Crystal & Space group & System & Functional & Volume [A^3/atom] & measured \\
\hline
moissanite-6H (SiC) & - & started as P63mc (form 2) & Tersoff (force field) & 10.1 & volume = 10.36 Å³/atom (6-layer polytype, diffraction) \\
HfSi4C3Ge2 & Imm2 & - & LDA & 14.4 & - \\
TaCrGe & P-62m, no. 189 & - & HSE06 & 14.3 & - \\
VMo5N3 & P3m1, no. 156 & - & PET-OMAD-S (machine-learned potential) & 11.4 & - \\
KH2PO4 & Fdd2, no. 43 & - & HSE06 & 12.4 & volume = 11.85 Å³/atom (diffraction) \\
Cu2HgSnSe4 & Pmm2, no. 25 & - & r2SCAN & 24.9 & Cu2HgSnSe4 (I-42m): volume = 24.25 Å³/atom (diffraction) \\
ordered In0.8Ga0.2P & I-4, no. 82 & - & r²SCAN+SOC & 24.5 & - \\
δ-GaSe & P63mc & +2.4% uniaxial strain along [1-100] & PET-OMAD-S+D3(BJ) (machine-learned potential) & 23.2 & unstrained GaSe (P63mc): volume = 24.41 Å³/atom (diffraction) \\
PbSnMgTe3 & C2, no. 5 & - & MACE-MPA-0 (machine-learned potential) & 31.8 & - \\
La2YIn3S6 & C2/m, no. 12 & +2.25% biaxial strain in the (010) plane & r2SCAN & 28.8 & - \\
CaAgGa3 & I-4m2, no. 119 & - & r2SCAN & 19.9 & - \\
SrCaFePbO6 & F-43m, no. 216 & - & PBEsol & 12.8 & - \\
Rb2Sn2O3 & R-3m, no. 166 & - & SevenNet-l3i5+D3(BJ) (machine-learned potential) & 23.2 & volume = 23.07 Å³/atom (diffraction) \\
ZnSnH6 & R-3, no. 148 & - & r2SCAN & 10.2 & - \\
Ta6O & C2/m, no. 12 & at 3 GPa & HSE06 & 16.1 & - \\
In3Al2As2Sb3 & Cm, no. 8 & +2% biaxial strain in the (001) plane & PBEsol & 30.3 & - \\